Crystal, Space group, Functional, Result, experiment
monoclinic KScGe2O6, "C2/c, No. 15", r²SCAN shifted to the HSE06 gap, principal index of refraction at λ = 589 nm with vibration direction 9° from c 1.76; RI at 589 nm (along b) 1.80; n(589 nm) nearly ⊥ bc 1.81, -
monoclinic RbGeSbTe3, "P21/m, No. 11", r²SCAN+rVV10 shifted to the HSE06 gap, RI at 589 nm (along b) 3.96; principal index of refraction at λ = 589 nm with vibration direction 26° from c 3.64; refractive index for 589 nm light polarised at an angle of 47° to the a-axis 4.17, -
monoclinic (HCl)2(Cl2), "Cm, No. 8", r²SCAN+rVV10 shifted to the HSE06 gap, RI at 589 nm (along b) 1.54; refractive index for 589 nm light polarised at an angle of 24° to the a-axis 1.57; principal index of refraction at λ = 589 nm with vibration direction 37° from c 1.92, -
Ba(OH)Br·2H2O, P4/nmm, r²SCAN+rVV10 shifted to the HSE06 gap, refractive index for 589 nm light polarised normal to the c axis 1.73; refractive index at 589 nm for light polarized along c 1.70, -
tetragonal Cs2CeI2Br4, "I4/mmm, No. 139", r²SCAN+rVV10 shifted to the HSE06 gap, refractive index for 589 nm light polarised normal to the c axis 2.07; refractive index at 589 nm for light polarized along c 2.24, -
trigonal K2Pt(OH)6, "P-3, No. 147", r²SCAN+rVV10 shifted to the HSE06 gap, refractive index for 589 nm light polarised normal to the c axis 1.75; refractive index at 589 nm for light polarized along c 1.80, -
Cu3(CO3)2(OH)2, P21/c, r²SCAN shifted to the HSE06 gap, RI at 589 nm (along b) 1.78; refractive index for 589 nm light polarised parallel to the a-axis 1.80; index of refraction at 589 nm for light polarized perpendicular to the ab-plane 1.87, "refractive index = 1.758 (azurite, at 589 nm, single value)"
orthorhombic thallium bromide TlBr, "Cmcm, No. 63", r²SCAN+rVV10 shifted to the HSE06 gap, refractive index for 589 nm light polarised parallel to the a-axis 2.42; RI at 589 nm (along b) 2.51; refractive index at 589 nm for light polarized along c 2.58, "TlBr (Pm-3m): refractive index = 2.35 (at 750 nm), refractive index = 2.35 (at 5000 nm)"
monoclinic C10H8Cl4O6Pb, "C2/c, No. 15", r²SCAN+rVV10 shifted to the HSE06 gap, principal index of refraction at λ = 589 nm with vibration direction 17° from c 1.66; RI at 589 nm (along b) 1.78; refractive index for 589 nm light polarised at an angle of 10° to the a-axis 1.84, -
Li7Ti5O12, P1, r²SCAN+U shifted to the HSE06 gap, index of refraction at 589 nm for light polarized perpendicular to the ab-plane 2.09; refractive index for 589 nm light polarised parallel to the a-axis 3.24; refractive index at 589 nm nearly normal to the ac plane 3.28, -
orthorhombic strontium calcium tungsten nitride SrCa2WN4, "Pmn21, No. 31", r²SCAN shifted to the HSE06 gap, refractive index for 589 nm light polarised parallel to the a-axis 2.30; RI at 589 nm (along b) 2.31; refractive index at 589 nm for light polarized along c 2.28, -
K2SnS4, C2/m, r²SCAN+rVV10 shifted to the HSE06 gap, RI at 589 nm (along b) 2.07; refractive index at 589 nm nearly normal to the ab plane 2.10; refractive index for 589 nm light polarised at an angle of 5° to the a-axis 2.31, -